DFT results

When CaGd$_{2}$Te$_{4}$ (P2/m, No. 10) is calculated with HSE06 hybrid DFT, the computed band-gap energy is 1.22 eV.
We ran HSE06 hybrid DFT on Mg$_{2}$ZnO$_{3}$ (Cmc2$_{1}$, No. 36) and found that its computed band-gap energy is 4.30 eV.
When Ba$_{2}$Cu$_{2}$ZrS$_{5}$ (C2/m, No. 12) is calculated with HSE06 hybrid DFT, the computed band-gap energy is 0.96 eV.
We ran HSE06 hybrid DFT on SrLu$_{2}$O$_{4}$ (Pnma, No. 62) and found that its computed band-gap energy is 5.31 eV.
When ordered In$_{0.75}$Al$_{0.25}$P (P-43m, No. 215) is calculated with DD-r²SCANH with spin-orbit coupling, the computed band-gap energy is 2.19 eV. Measurements on In0.75Al0.25P (alloy, P63mc) find a band gap of 2.05 eV (nanostructure, 300 K, cathodoluminescence).
We ran HSE06 hybrid DFT on Al2GeS (I-42d) and found that its computed band-gap energy is 1.75 eV.
We ran r2SCAN meta-GGA on NbVGeC (P-3m1, No. 164) and found that its computed band-gap energy is 0.00 eV.
When Sc$_{4}$As$_{2}$O$_{9}$ (P1, No. 1) is calculated with r²SCANh, the computed band-gap energy is 3.83 eV.
When PbBiO2I (Cmcm) is calculated with HSE06 hybrid DFT, the computed band-gap energy is 2.84 eV. When PbBiO2I (I4/mmm) is measured, the band gap is 1.9 eV.
We ran HSE06 hybrid DFT on AgMgInSe$_{3}$ (Cm, No. 8) and found that its computed band-gap energy is 1.19 eV.
We ran HSE06 hybrid DFT on Cs$_{2}$Li$_{3}$GaO$_{4}$ (Ibam, No. 72) and found that its computed band-gap energy is 5.51 eV.
We ran r2SCAN meta-GGA on Ti$_{2}$CuAl$_{5}$ (Pbam, No. 55) and found that its computed band-gap energy is 0.00 eV.